Calculated properties

chalcostibite CuSbS2 was studied in r²SCANh, where its calculated direct band gap equals 1.56 eV, its calculated density equals 4.94 g/cc and its E_compound − E_competing phases equals -12 meV atom⁻¹. In the lab, it shows a smallest direct gap of 1.41 eV (orthorhombic chalcostibite, powder, UV-VIS-NIR diffuse reflectance) and a density of 4.95 g/cm³ (chalcostibite).
Within r²SCAN+D4, YZrCl7 (No. 146) is found to have a calculated direct band gap of 3.07 eV.